MS2 gives a two-dimensional (2D) nanosheet of S4 Ta1 W1 a DOS within ~0.4 eV of EF of 0.418 states/eV per atom. r2SCAN meta-GGA gives neutral Fe_{Cu} (10-fold site) in Cu1 Fe1 Se2 (space group P-42m) (32-atom cell, from the pure elements) (remark: doubtful: it includes the strain energy of another functional's geometry) a defect formation enthalpy ΔHf of -0.18 eV. RPBE gives neutral V_{Te} (site 1 of 3) in Ge5 S2 Te3 (space group Cm) (30-atom cell, from the pure elements) (remark: doubtful: it includes the strain energy of another functional's geometry) a defect formation enthalpy ΔHf of 1.42 eV. PET-OMAD-S (machine-learned potential) predicts that alpha-WP2 (100) (11.1 Å film) has a surface energy per unit area of 1.70 J m-2. MS2 predicts that Si2 Ta1 Ti1 (11-20) (space group P-6m2) (7.3 Å film) has a vacuum work function of 3.60 eV. DFT (PBEsol) predicts that Hf_{Sc} in Os2 Sc1 (space group P63/mmc) (1 in 12) has a DOS within ~0.4 eV of EF of 0.900 states/eV per atom. When C2 N2 S2 Sr1 (C2/c) is measured, the volume is 19.12 Å³/atom (diffraction). PET-OMat-S (machine-learned potential) predicts that C2 N2 S2 Sr1 (space group C2/c) has a volume per atom of 20.0 Å^3/atom. DFT (PBE) predicts that Mo1 Ti1 (010) (space group Cmmm) (9.3 Å film) has a vacuum work function of 4.59 eV.